Calculated properties

Formula; Space group; Case; Functional; Calculated band gap [eV]; observed
zinc-blende GaAs; F-43m; -; GW (G₀W₀@PBEsol); 1.18; band gap 1.42 eV (zincblende, 297 K, earlier measurement quoted from literature)
CuAu-ordered Ga2AsP; P-4m2; -; PBE0@PBE; 2.50; Ga2AsP (alloy, F-43m): band gap 2.0 eV (300 K)
NbSe2; R3m; at 8 GPa; GFN1-xTB (tight binding); 0.00; NbSe2 (P63/mmc) at ambient pressure: band gap 0 eV (a metal, no gap)
MgZnO2; R-3m; -; DFT-PBEsol; 2.55; Mg0.5Zn0.5O (alloy): band gap 4.5 eV (film, metastable solid solution)